Computed values

According to DFT (PBEsol), ordered Ga$_{0.5}$Al$_{0.5}$Sb (R3m) has a calculated density of 4.876 g/cm^3, an average nearest-neighbor distance of 2.655 Å, a length of lattice vector a of 4.343 Å, a lattice parameter c of 21.28 Å and a mean bond length between the Sb site and its 4 nearest neighbours of 2.660 Å.
According to r2SCAN meta-GGA, Pb5C3Ge2 (P3m1) (at 4.5 GPa) has a density of electronic states g(E) within roughly 0.2 eV on either side of the Fermi level of 0.265 states/eV per atom.
At the DFT-LDA level, WMoTe4 (Cm) (at 2 GPa) shows a calculated energy gap of 0.57 eV.
At the HSE06@PBE level, an atomically thin sheet of ordered WS$_{0.5}$Se$_{1.5}$ shows a calculated smallest direct gap of 2.091 eV.
According to DFT (PBEsol), PbSnO2S (I4mm) has a density of electronic states g(E) within roughly 0.2 eV on either side of the Fermi level of 0.350 states/eV per atom.
At the DFT (PBE) level, the cadmium zinc sulfide CdZn$_{2}$S$_{3}$ (P3m1) shows a mean atomic volume of 22.1 Å³/atom.
At the DFT (PBE) level, orthorhombic MgSiN2 (Pna21) (-3% biaxial strain in the (100) plane) shows an electron effective mass m* of 0.36 mₑ.
At the PET-OMat-S (machine-learned potential) level, the zirconium nickel silicide ZrNiSi$_{2}$ (Pmn2$_{1}$) shows a mean atomic volume of 14.5 Å³/atom.
At the DFT (PBEsol) level, ordered Hg$_{0.5}$Zn$_{0.5}$S (P3m1) (P3m1 order with 38% unlike pairs) shows a ΔH$_{f}$ of -0.46 eV atom⁻¹.
According to CHGNet 0.3.0 (machine-learned potential), rock-salt HfN (Fm-3m) has a mean atomic volume of 11.6 Å³/atom. In the lab, it shows a volume of 11.53 Å³/atom (diffraction).
At the r2SCAN meta-GGA level, La2NiTiO6 (Fm-3m) (remark: not the ground state) shows a largest local spin magnetic moment μ$_{spin}$ of 1.621 Bohr magnetons. Experiment gives La2NiTiO6 (P21/c) an ordered moment of 2.05 μB (for Ni, 1.5 K, neutron powder diffraction).
At the HSE03 level, RhPt3O8 (P2/m) shows a net spin moment of 0.08 Bohr magnetons per atom.
According to DFT (PBE), chalcopyrite-type NaPN$_{2}$ (-2.4% biaxial strain in the (001) plane) has a hole effective mass (harmonic mean over directions) of 1.892 mₑ, a strain energy per atom of 8.316 meV atom⁻¹ and an average in-plane stress (tensile positive) of -5.084 GPa.
At the DFT (PBEsol) level, the zirconium rhodium aluminum arsenide Zr$_{2}$Rh$_{4}$AlAs (R-3m) shows a ΔH$_{f}$ of -0.78 eV atom⁻¹.
According to DFT (PBEsol), the indium gallium aluminum arsenide In$_{2}$GaAlAs$_{4}$ (Pm) has a mean bond length between the As site and its 4 nearest neighbours of 2.546 Å.
At the MS2 level, orthorhombic ordered Ba0.5Sr0.5HfO3 (Imm2) (sheared by +3.38% between the [100] and [010] axes) shows an electron effective mass m* of 0.56 mₑ.